Compound	Space group	System	Functional	Remark	Calculated E$_{g}$ [eV]	lab value
LaB2O4Cl	P-1	-	HSE06@PBE	-	7.25	-
BaGa2As2	P21/c	-	PBEsol	-	1.14	-
ordered Ga$_{0.5}$Al$_{0.5}$Te	P3m1	two-dimensional crystal, 3L	PBE+D3(BJ)	-	0.94	-
ordered W$_{0.5}$Mo$_{0.5}$Te$_{2}$	C2/m	two-dimensional crystal, 2L	HSE06@PBE	doubtful: the step to a band edge, which was taken from another method's bands, may not hold here	1.40	-
cubic double perovskite cesium silver indium bromide	-	-	PBE+D3	-	0.18	optical gap = 2.36 eV (powder, diffuse reflectance)
CdI2-type magnesium iodide	-	-	r2SCAN	-	4.10	-
Na$_{4}$HF$_{3}$	Pm$\bar{3}$m	-	r2SCAN+D3(BJ)	-	6.08	-
CoMnP	Pnma	-	PBEsol	-	0.00	-
Li$_{2}$TaNbO$_{6}$	C2	-	HSE06@PBE	-	5.74	-
NbW3Se4Te4	Pm	-	LDA	-	0.00	-
ordered Bi$_{2}$S$_{1.5}$Te$_{1.5}$	Cm	two-dimensional crystal, 2L	r2SCAN+rVV10	-	0.54	bulk Bi2S1.5Te1.5 (alloy, R-3m): band gap = 0.2 eV (ARPES at 10-80 K)
alpha-germanium monosulfide	-	two-dimensional crystal, 3L	HSE06	-	2.01	GeS (Pnma): band gap = 1.6 eV (nanostructure, 60 layers, absorption edge)
Al3GaTe2Se2	-	sheet	r2SCAN	-	1.93	-
BAs (boron arsenide)	-	(110) thin film, thickness ~14 Å, Sb replacing the outermost As atoms	PBEsol	-	0.00	-
LaCuOSe (lanthanum copper oxyselenide)	P4/nmm	(100)-oriented surface, 4.0 Å thick film	PBE	-	1.21	bulk LaCuOSe (P4/nmm): band gap = 2.8 eV (direct)
ScGa$_{3}$O$_{6}$	Cm	-	HSE03	-	4.35	-